DFT results

## cubic zinc oxide (ZnO) [F-43m, #216]
WC results
calculated band gap: 0.59 eV
experimental value: band gap = 3.27 eV (zinc blende)

## trigonal HfSiC2 [P3m1, #156], -2.4% axial strain along [1-100] at fixed cross-section
DFT (PBE) results
mean electron mass: 0.37 m_e

## cubic rhenium trioxide, at 10 gigapascals
DFT (PBE) results
remark: without LO-TO splitting
top optical phonon: 775 cm-1

## zinc-blende InP [F-43m], +1.5% biaxial strain in the (001) plane
DFT-LDA results
remark: doubtful: the gap is so narrow that the bands may be inverted
mean electron mass: 0.03 m_e
experimental value: unstrained InP (cubic, F-43m): electron mass = 0.0795 m_e (Gamma valley, low temperature)

## trigonal SrAs2O6 [P-31m, #162]
HSE06@PBE results
calculated band gap: 5.30 eV

## cubic Pt7Li [Fm-3m, #225]
DFT (PBEsol) results
electrons' mean free path at 300 K: 6.693 nm

## trigonal SrZn2Sb2 [P-3m1, #164]
DFT (PBE) results
volume: 27.7 Å³/atom
experimental value: volume = 27.06 Å³/atom (diffraction)

## yellow thallium iodide
r2SCAN meta-GGA results
density: 6.851 g/cm³
mean distance to the nearest neighbour: 3.345 Å
lattice constant a: 4.668 Å
lattice constant b: 13.09 Å
lattice constant c: 5.255 Å
mean distance from the Tl site to its 7 nearest neighbours: 3.603 Å
experimental value: density = 7.1 g/cm³ (298 K), a = 4.582, b = 12.92, c = 5.251 Å (diffraction, on the paper's own axes)